DFT results

zinc-blende mercury selenide [F-43m, #216] was studied in MACE-MPA-0 (a learned potential that was trained on PBE), at its own relaxed structure and not DFT's, where its volume equals 31.1 Å³/atom. In the lab, it shows a volume of 27.98 Å³/atom (diffraction).
monazite-type europium phosphate was studied in revPBE, where its volume equals 12.8 Å³/atom. Experiment gives it a volume of 11.73 Å³/atom (diffraction).
Within GGA-PBE, chalcopyrite copper gallium sulfide is found to have a volume of 19.2 Å³/atom. In the lab, CuGaS2 (I-42d) shows a volume of 18.75 Å³/atom (diffraction).
α-SnS [Pnma] was studied in B3LYP, where its volume equals 30.7 Å³/atom. As measured, it has a volume of 24.54 Å³/atom (diffraction).
cobalt phosphorus trisulfide [C2/m, #12] was studied in PBE0, where its volume equals 21.9 Å³/atom.
chalcopyrite LiGaTe2 [I-42d] was studied in revPBE, where its volume equals 31.9 Å³/atom.
orthorhombic lithium borohydride was studied in BEEF-vdW, where its volume equals 8.9 Å³/atom.
Within r2SCAN+D4, hexagonal hafnium diboride is found to have a volume of 9.8 Å³/atom. Measurements on it find a volume of 9.90 Å³/atom (diffraction).